| crystal | space group | theory | remark | volume [Å³ per atom] | measured |
|---|---|---|---|---|---|
| MoFe2B4 | Immm | DFT-PBE | - | 8.3 | volume 8.47 Å³/atom (diffraction) |
| Na$_2$MgSeS | I2$_1$2$_1$2$_1$, #24 | LAK | doubtful: the cell isn't fully relaxed | 25.8 | - |
| Cd$_2$TeSe | P$\bar{4}$m2, #115 | DFT-PBEsol | - | 30.9 | - |
| TiMo$_5$ | P4/mmm, #123 | MACE-MPA-0 (machine-learned potential) | - | 15.8 | - |
| CsKSe3 | Cmc21 | DFT (LDA) | - | 30.4 | - |
| shandite Co$_3$Sn$_2$S$_2$ | - | DFT-PBE | - | 16.2 | volume 15.54 Å³/atom (diffraction) |
| rock-salt CdSe | - | DFT-PBE | - | 23.7 | CdSe (P63mc): volume 28.05 Å³/atom (diffraction) |
| CaPbTi$_2$O$_6$ | Pmm2, #25 | DFT-PBEsol | - | 12.6 | - |
| Ba2CaZr3O9 | Amm2 | DFT-PBE | - | 14.9 | - |
| L10 CuPd | - | DFT-PBEsol | - | 13.0 | CuPd (Pm-3m): volume 13.34 Å³/atom (diffraction) |
| quartz (SiO$_2$) | P3$_2$21, #154 | DFT-PBEsol | - | 12.8 | volume 13.03 Å³/atom (diffraction) |
| PbCdSSe | R3m, #160 | MACE-MPA-0+D3(BJ) (machine-learned potential) | - | 24.1 | - |
| LiBaPdH3 | P63/mmc | DFT-PBEsol | - | 14.2 | - |
| InGaAsN | Pmm2, #25 | DFT-PBEsol | - | 18.6 | - |
| Sc$_2$InGaSi$_4$O$_{14}$ | C2, #5 | DFT-PBEsol | - | 11.4 | - |
| SiGe | Imm2, #44 | GFN1-xTB (tight binding) | - | 23.1 | - |
| rh-In$_2$O$_3$ | - | SevenNet-l3i5 (machine-learned potential) | - | 13.3 | volume 12.61 Å³/atom (diffraction) |
| Al$_3$InN$_4$ | P$\bar{4}$3m, #215 | DFT-PBEsol | - | 11.6 | - |
| Ca$_3$GeO | Imma, #74 | SevenNet-0+D3(BJ) (machine-learned potential) | - | 20.5 | Ca3GeO (Pm-3m): volume 21.14 Å³/atom (diffraction) |
| orthorhombic Ni$_3$Sb | - | DFT-PBEsol | - | 12.4 | volume 13.02 Å³/atom (diffraction) |
| InBiTaSbO8 | Cm | SevenNet-0+D3(BJ) (machine-learned potential) | - | 13.5 | - |
| TiVO$_4$ | Cmmm, #65 | PET-OMat-S (machine-learned potential) | - | 10.5 | - |
| Ba$_2$ZrSi$_2$O$_8$ | P4bm, #100 | SevenNet-0 (machine-learned potential) | - | 16.0 | - |
| chalcopyrite AgInSe$_2$ | - | r²SCAN+rVV10 | - | 27.6 | volume 27.27 Å³/atom (diffraction) |